antimony selenide iodide in #12 by DFT-LDA → average volume per atom 30.9 Å³ per atom [lab value: SbSeI (Pnma): volume 31.15 Å³/atom (diffraction)]